{"compound": "C9H10AsNO4", "space_group": "P-1", "method": "r²SCAN+rVV10", "bulk modulus [GPa]": 15}
{"compound": "RuNi3Si4", "space_group": "Pm", "method": "r2SCAN", "bulk modulus [GPa]": 196}
{"compound": "Pt2PdHf", "space_group": "P4/mmm", "method": "r2SCAN", "bulk modulus [GPa]": 233}
{"compound": "bcc Tl", "method": "r2SCAN", "bulk modulus [GPa]": 32, "experimental value": "Tl (P63/mmc): bulk modulus = 35.9 GPa (300 K)"}
{"compound": "Cr6ErGe6", "space_group": "Amm2", "method": "r2SCAN", "bulk modulus [GPa]": 87}
{"compound": "C9H14ClNO4", "space_group": "P-1", "method": "r²SCAN+rVV10", "bulk modulus [GPa]": 12}
{"compound": "Re3N", "space_group": "P-6m2", "method": "r2SCAN", "bulk modulus [GPa]": 417, "experimental value": "bulk modulus = 395 GPa (hexagonal, powder, experimental bulk modulus from cited work)"}
{"compound": "Cr5W", "space_group": "Cmmm", "method": "r2SCAN", "bulk modulus [GPa]": 142}
{"compound": "IrLa6Te2", "space_group": "P-62m", "method": "r²SCAN+rVV10", "bulk modulus [GPa]": 52}
{"compound": "ilmenite-type MnGeO3", "method": "r²SCAN+U", "bulk modulus [GPa]": 184}
{"compound": "ordered BaHf0.5Ti0.5O3", "space_group": "Fm-3m", "method": "r2SCAN", "bulk modulus [GPa]": 176}
{"compound": "Ti5Co4Rh", "space_group": "P4/mmm", "method": "r2SCAN", "bulk modulus [GPa]": 169}
{"compound": "Al3PtTi2", "space_group": "Cmmm", "method": "r2SCAN", "bulk modulus [GPa]": 144}
{"compound": "YMg11Ag", "space_group": "C2/m", "method": "r2SCAN", "bulk modulus [GPa]": 45}
{"compound": "Y2Si2O7", "space_group": "Pnma", "method": "r2SCAN", "bulk modulus [GPa]": 120, "experimental value": "Y2Si2O7 (γ, P21/c): bulk modulus = 112 GPa (ceramic)"}
{"compound": "ErMnO3", "space_group": "P63cm", "method": "r²SCAN+U", "bulk modulus [GPa]": 174}
{"compound": "Hf5P6", "space_group": "C2/m", "method": "r2SCAN", "bulk modulus [GPa]": 114}
{"compound": "PdCu12Au3", "space_group": "P4/mmm", "method": "r2SCAN", "bulk modulus [GPa]": 164}
{"compound": "HfZnMgO4", "space_group": "Imma", "method": "r2SCAN", "bulk modulus [GPa]": 156}
{"compound": "GaCuPtNi", "space_group": "Pmmm", "method": "r2SCAN", "bulk modulus [GPa]": 200}
{"compound": "Y4AlSi4", "space_group": "C2/m", "method": "r2SCAN", "bulk modulus [GPa]": 92}
{"compound": "LaMg2Cu9", "space_group": "P63/mmc", "method": "r2SCAN", "bulk modulus [GPa]": 106}
{"compound": "HoTiSi", "space_group": "P4/nmm", "method": "r2SCAN", "bulk modulus [GPa]": 97}
{"compound": "Ti5Ge3C", "space_group": "P6_3/mcm", "method": "r2SCAN", "bulk modulus [GPa]": 151}
{"compound": "ordered Y3PtTe1.5Se0.5", "space_group": "C2/m", "method": "r²SCAN+rVV10", "bulk modulus [GPa]": 69}
{"compound": "ZrScN2", "space_group": "R-3m", "method": "r2SCAN", "bulk modulus [GPa]": 237}
{"compound": "In7RhGeO8", "space_group": "F-43m", "method": "r2SCAN", "bulk modulus [GPa]": 129}
{"compound": "C3H3KO3", "space_group": "P2_1/c", "method": "r²SCAN+rVV10", "bulk modulus [GPa]": 17}
{"compound": "CmCl3", "space_group": "P6_3/m", "method": "r2SCAN", "bulk modulus [GPa]": 40}
{"compound": "Sn2Pt2ZrSc", "space_group": "R3m", "method": "r2SCAN", "bulk modulus [GPa]": 131}
{"compound": "Pd3P2Se6S2", "space_group": "P-3m1", "method": "r²SCAN+rVV10", "bulk modulus [GPa]": 18}
{"compound": "TaScO4", "space_group": "Pnc2", "method": "r2SCAN", "bulk modulus [GPa]": 186}